First-principles data

Crystal	Symmetry	Functional	Volume [Å³/atom]	experiment
ZnCd$_{5}$S$_{2}$SeTe$_{3}$	Cm	DFT (r2SCAN)	30	-
SrMg$_{5}$SeS$_{5}$	P1	DFT (PBEsol)	19	-
Pd2NiTe6	P-31m	AM05	24	-
Ca$_{4}$Sn$_{2}$N	I4$_{1}$/amd	DFT (PBEsol)	24	-
Y$_{2}$Mn$_{3}$FeGe$_{4}$	C222	SevenNet-0 (machine-learned potential)	17	-
Hf$_{4}$RuRh	P4/mmm	DFT (r2SCAN)	18	-
Pt$_{2}$Ga$_{3}$	C2/m	DFT (PBEsol)	16	Pt2Ga3 (P-3m1): volume = 15.95 Å³/atom (diffraction)
ScPdGa	Pnma	DFT (PBEsol)	17	-
ordered Au$_{2}$Sn$_{0.5}$Si$_{0.25}$Ge$_{0.25}$Sb	C2/m	DFT (PBEsol)	21	-
CdPb2Sn3Te5Se	P1	PET-MAD-S 1.6 (machine-learned potential)	32	-
Rb$_{4}$IBr$_{3}$F$_{4}$	Amm2	hybrid DFT (HSE06)	29	-
HfMoZr$_{6}$O$_{16}$	I222	SevenNet-l3i5 (machine-learned potential)	15	-